First-principles data

Mg2PAs3 in Cmc21 / r²SCAN / cell length a: 12.44 Å / cell length b: 7.164 Å / lattice parameter c: 6.560 Å / mass per unit volume: 3.459 g cm⁻³ / average nearest-neighbor distance ⟨dNN⟩: 2.386 Å / avg. distance from P to its 4 NNs: 2.314 Å
Ir2SbAsSe2 in P21, monoclinic, uniaxial strain ∥ [001]: -2.25% / r²SCAN / cell length a: 6.132 Å / cell length b: 6.132 Å / lattice parameter c: 5.977 Å / mass per unit volume: 10.92 g cm⁻³ / average nearest-neighbor distance ⟨dNN⟩: 2.491 Å / min. Sb–1NN distance: 2.554 Å
Pb3Sn3S4Se2 in P3m1 / GGA-PBEsol / cell length a: 4.160 Å / lattice parameter c: 20.41 Å / mass per unit volume: 6.862 g cm⁻³ / average nearest-neighbor distance ⟨dNN⟩: 2.919 Å
In6Sr4O12Te in I-43m, cubic / r²SCAN / cell length a: 10.24 Å / mass per unit volume: 4.199 g cm⁻³ / average nearest-neighbor distance ⟨dNN⟩: 2.162 Å / avg. distance from Sr to its 3 NNs: 2.399 Å
Ag2Ga2SSe3 in C2, -0.8% biaxial strain in the (001) plane / HSE / cell length a: 12.25 Å / cell length b: 5.956 Å / lattice parameter c: 5.969 Å / mass per unit volume: 5.386 g cm⁻³ / average nearest-neighbor distance ⟨dNN⟩: 2.406 Å / min. Ga–1NN distance: 2.302 Å
NaTaN2 in R-3m / r²SCAN / cell length a: 3.124 Å / lattice parameter c: 16.88 Å / mass per unit volume: 8.098 g cm⁻³ / average nearest-neighbor distance ⟨dNN⟩: 2.205 Å / min. Ta–1NN distance: 2.108 Å / maximum first-shell bond length around tantalum: 2.108 Å [lab value: a = 3.13, c = 17.013 Å (293 K, powder X-ray diffraction)]
TiSrSb in I4/mmm, tetragonal / r²SCAN / cell length a: 4.384 Å / lattice parameter c: 17.29 Å / mass per unit volume: 5.144 g cm⁻³ / average nearest-neighbor distance ⟨dNN⟩: 3.028 Å / min. Sb–1NN distance: 2.913 Å / maximum first-shell bond length around antimony: 3.258 Å
WNb2 in I4/mmm, tetragonal / r²SCAN / cell length a: 3.244 Å / lattice parameter c: 9.813 Å / mass per unit volume: 11.89 g cm⁻³ / average nearest-neighbor distance ⟨dNN⟩: 2.790 Å
NaRb2P in P63/mmc, hexagonal / HSE / cell length a: 5.295 Å / lattice parameter c: 11.26 Å / mass per unit volume: 2.731 g cm⁻³ / average nearest-neighbor distance ⟨dNN⟩: 3.303 Å / min. Rb–1NN distance: 3.549 Å / maximum first-shell bond length around rubidium: 3.828 Å
BaPdGa in P-6m2 / r²SCAN / cell length a: 4.401 Å / lattice parameter c: 4.876 Å / mass per unit volume: 6.364 g cm⁻³ / average nearest-neighbor distance ⟨dNN⟩: 2.868 Å
Ra2Rb2O3 in C2/m, monoclinic / HSE / cell length a: 13.63 Å / cell length b: 4.044 Å / lattice parameter c: 7.100 Å / mass per unit volume: 5.831 g cm⁻³ / average nearest-neighbor distance ⟨dNN⟩: 2.684 Å / conventional-cell β: 102.5 degrees
Al4GaInN6 in Cm, monoclinic / r²SCAN / cell length a: 11.71 Å / cell length b: 3.180 Å / lattice parameter c: 7.570 Å / mass per unit volume: 4.591 g cm⁻³ / average nearest-neighbor distance ⟨dNN⟩: 1.910 Å / conventional-cell β: 104.8 degrees
Ba4Y3LuO10 in Cm, -2% biaxial strain in the (010) plane / r²SCAN / cell length a: 8.753 Å / cell length b: 16.94 Å / lattice parameter c: 6.094 Å / mass per unit volume: 5.891 g cm⁻³ / average nearest-neighbor distance ⟨dNN⟩: 2.255 Å / min. Ba–1NN distance: 2.644 Å
Ga3AlN4 in I-42m, +2.4% biaxial strain in the (001) plane / r²SCAN / cell length a: 4.579 Å / lattice parameter c: 8.698 Å / mass per unit volume: 5.321 g cm⁻³ / average nearest-neighbor distance ⟨dNN⟩: 1.926 Å / min. N–1NN distance: 1.901 Å / maximum first-shell bond length around nitrogen: 1.971 Å
CuZr2Hf in P4/mmm, tetragonal, ε_biax = +1.6% in the (001) plane / r²SCAN / cell length a: 3.222 Å / lattice parameter c: 7.800 Å / mass per unit volume: 8.706 g cm⁻³ / average nearest-neighbor distance ⟨dNN⟩: 2.932 Å / min. Cu–1NN distance: 2.861 Å / maximum first-shell bond length around copper: 3.222 Å
Cd2CaSb2 in P-3m1, trigonal, under 2 GPa / r²SCAN / cell length a: 4.625 Å / lattice parameter c: 7.495 Å / mass per unit volume: 6.080 g cm⁻³ / average nearest-neighbor distance ⟨dNN⟩: 2.925 Å / min. Cd–1NN distance: 2.856 Å / maximum first-shell bond length around cadmium: 3.302 Å [lab value: Cd2CaSb2 (P-3m1) at ambient pressure: a = 4.649, c = 7.597 Å (diffraction)]
InCu2TlCl6 in R-3, rhombohedral, under 1 GPa / HSE / cell length a: 6.768 Å / lattice parameter c: 20.48 Å / mass per unit volume: 4.040 g cm⁻³ / average nearest-neighbor distance ⟨dNN⟩: 2.368 Å / min. Tl–1NN distance: 3.165 Å / maximum first-shell bond length around thallium: 3.165 Å
ordered VW0.5Mo0.5 in Fm-3m, cubic, under 3 GPa / r²SCAN / cell length a: 6.098 Å / mass per unit volume: 11.18 g cm⁻³ / average nearest-neighbor distance ⟨dNN⟩: 2.641 Å / min. W–1NN distance: 2.641 Å / maximum first-shell bond length around tungsten: 2.641 Å / volume change: -1.174 %
ordered MgGe0.5Si0.5N2 in I-4, tetragonal / r²SCAN / cell length a: 4.637 Å / lattice parameter c: 8.276 Å / mass per unit volume: 3.832 g cm⁻³ / average nearest-neighbor distance ⟨dNN⟩: 1.851 Å
Rh2O3(II)-type Ga2O3, ε_biax = +0.5% in the (010) plane / HSE / cell length a: 7.386 Å / cell length b: 4.973 Å / lattice parameter c: 5.131 Å / mass per unit volume: 6.606 g cm⁻³ / average nearest-neighbor distance ⟨dNN⟩: 1.936 Å / min. Ga–1NN distance: 1.935 Å [lab value: unstrained Ga2O3 (α, corundum, R-3c): density = 6.4666 g/cm³]
SnW2S3Se3 in Cm, monoclinic / r2SCAN+D3(BJ) / cell length a: 17.96 Å / cell length b: 3.349 Å / lattice parameter c: 6.625 Å / mass per unit volume: 7.202 g cm⁻³ / average nearest-neighbor distance ⟨dNN⟩: 2.492 Å / conventional-cell β: 108.5 degrees
ordered K0.5Rb0.5LiTe in P4mm, tetragonal / r²SCAN / cell length a: 4.899 Å / lattice parameter c: 7.857 Å / mass per unit volume: 3.466 g cm⁻³ / average nearest-neighbor distance ⟨dNN⟩: 3.114 Å / avg. distance from K to its 14 NNs: 3.852 Å
Sn2Ba in Pnma, orthorhombic / GGA-PBEsol / cell length a: 9.464 Å / cell length b: 7.231 Å / lattice parameter c: 11.98 Å / mass per unit volume: 6.071 g cm⁻³ / average nearest-neighbor distance ⟨dNN⟩: 3.142 Å / avg. distance from Ba to its 9 NNs: 3.614 Å
Ba4PoTe3 in Pm-3m, cubic / r²SCAN / cell length a: 7.098 Å / mass per unit volume: 5.298 g cm⁻³ / average nearest-neighbor distance ⟨dNN⟩: 3.549 Å